DFT results

At the DFT-r2SCAN level, tetragonal Ti4NiRh (P4/mmm, tetragonal) (-3% biaxial strain in (001), no Poisson relaxation) shows a calculated Eg of 0.00 eV.
According to DFT-HSE06, MgIrRhAl (F-43m) (+3% biaxial strain in the (001) plane, other dimensions held) has a calculated Eg of 0.00 eV.
At the DFT-HSE06 level, orthorhombic U3O8 (Cmmm, orthorhombic) (relaxed from C222) (remark: doubtful) shows a calculated Eg of 1.57 eV. Measurements on U3O8 (Amm2) find a band gap of 1.89 eV (film, UV-vis spectroscopy).
According to r²SCAN+SOC, monoclinic Tl3Bi3Te5Se (Cm, monoclinic) (remark: doubtful: the gap is so narrow that the bands may be crossed or inverted) has a calculated Eg of 0.06 eV.
At the DFT-HSE06 level, monoclinic Hf4Pt3Co (Pm, monoclinic) shows a calculated Eg of 0.00 eV.
According to evGW0@r²SCAN, orthorhombic Cd4SSe3 (Pmm2, orthorhombic) has a calculated Eg of 1.64 eV.
According to DFT-PBEsol, rhombohedral Pb2CdSn2S5 (R-3m, rhombohedral) (+0.5% biaxial strain parallel to (0001)) (remark: doubtful: the gap is so narrow that the bands may be crossed or inverted) has a calculated Eg of 0.11 eV.
At the DFT-PBEsol level, tetragonal Ti4FeAu3 (P4/mmm, tetragonal) (+0.75% biaxial strain parallel to (110)) shows a calculated Eg of 0.00 eV.
According to HSE06@PBE, tetragonal Ba2HfO4 (I4/mmm, tetragonal) has a calculated Eg of 4.97 eV.
According to DFT-PBEsol, monoclinic In3Ga3PSb5 (Pm, monoclinic) (uniaxial [001] strain of +1.6%) has a calculated Eg of 0.00 eV.
At the DFT-HSE06 level, trigonal In3As2Sb (P-3m1, trigonal) (uniaxial [0001] strain of -2.4%) shows a calculated Eg of 0.00 eV.
At the AM05 level, orthorhombic Ir5Co (Amm2, orthorhombic) (collinear uudd ordering) shows a calculated Eg of 0.00 eV.